Co4N in Pm-3m, -2% uniaxial strain along [001]
functional: HSE06
calculated electronic band gap: 0.00 eV

Ga₂SeTe₂ in Imm2, +0.75% uniaxial strain along [100]
functional: M06
calculated electronic band gap: 2.55 eV
experiment: unstrained Ga2SeTe2 (defect zincblende, vacancies without long-range order, F-43m): band gap 1.27 eV (optical transmission and reflectance)

Mo8Cr in I4/mmm, +2% biaxial strain in the (001) plane, other dimensions held
functional: r2SCAN+rVV10
calculated electronic band gap: 0.00 eV

YZrTiNi9 in R3m, -1% biaxial strain in the (0001) plane
functional: vdW-DF2
calculated electronic band gap: 0.00 eV

Ba2ZnAsBi in P21/m
functional: PBEsol
calculated electronic band gap: 0.16 eV

TaSn₂S₆ in R-3, +1.5% shear strain between [11-20] and [0001]
functional: HSE12s
calculated electronic band gap: 0.00 eV

FeCoNi2 in I4/mmm
functional: PBEsol
calculated electronic band gap: 0.00 eV

Y4Hf3Zr3O18 in Cm, at 7.5 GPa
functional: GW (G0W0@r2SCAN)
calculated electronic band gap: 4.45 eV

ZnCdSeTe in P3m1
functional: evGW@r2SCAN
calculated electronic band gap: 2.09 eV

CsUAuS₃ in Cmcm
functional: TM
calculated electronic band gap: 0.00 eV

tin tetrafluoride (SnF₄) in C2/c
functional: r2SCAN+D3(BJ)
calculated electronic band gap: 4.14 eV

CaTiSeO₆ in P312, on the lattice of CaGeSeO6
functional: HSE06
calculated electronic band gap: 4.13 eV

ZnGaNO in Pca2₁, +1.5% uniaxial strain along [100]
functional: r²SCAN
calculated electronic band gap: 1.66 eV

AgFe2GaTe4 in C2
functional: HSE06
remark: doubtful
calculated electronic band gap: 0.37 eV

C₆H₆BFO₂ in P2₁/c
functional: GW (G0W0@PBE)
calculated electronic band gap: 6.37 eV

WIr in Cmmm
functional: r2SCAN+rVV10
calculated electronic band gap: 0.00 eV

Pb₅ZnSe₅Te in P3
functional: ωB97X
calculated electronic band gap: 4.64 eV

MgZnGa₄O₈ in Amm2, on the lattice of MgZnAl4O8
functional: mBJ
calculated electronic band gap: 4.86 eV
experiment: unstrained Zn0.5Mg0.5Ga2O4 (alloy, spinel, Fd-3m): optical gap 4.75 eV (single crystal, 298 K, direct, from α² extrapolation, optical absorption)

Hf2ZrNi4Sb4 in I-42m
functional: PBEsol
calculated electronic band gap: 0.63 eV

C16H6Cl2N4 in P21/c, at 1 GPa
functional: LDA
calculated electronic band gap: 1.26 eV

Fr₂AsOF₅ in I4mm, -2.4% uniaxial strain along [110]
functional: HSE06
calculated electronic band gap: 5.19 eV

Sc₂AsSb in P6₃/mmc
functional: HSE06
calculated electronic band gap: 0.00 eV

In₅BiS₉ in Cm
functional: HSE06+D3(BJ)
calculated electronic band gap: 1.98 eV

Y2MnZrS6 in R3, spins parallel
functional: DD-RSH-CAM
calculated electronic band gap: 2.50 eV

Nb₅W₄ in I4/mmm
functional: LAK
calculated electronic band gap: 0.00 eV

AuCd₂ in Immm
functional: PBEsol+D3+SOC
calculated electronic band gap: 0.00 eV

Zr₂RuSi₂ in Immm
functional: vdW-DF
calculated electronic band gap: 0.00 eV

V4CrRu in P4/mmm, on the lattice of V4WRu
functional: MS0
calculated electronic band gap: 0.00 eV

La₂FeCuGe₂ in P-6m2
functional: PBEsol
calculated electronic band gap: 0.00 eV

Mg₂PSb₃ in Cmc2₁
functional: SCAN
calculated electronic band gap: 0.30 eV

V₆RhGa in Pm-3
functional: vdW-DF3-opt1
calculated electronic band gap: 0.00 eV

MgHg₅Se₆ in R32
functional: r²SCAN
calculated electronic band gap: 0.00 eV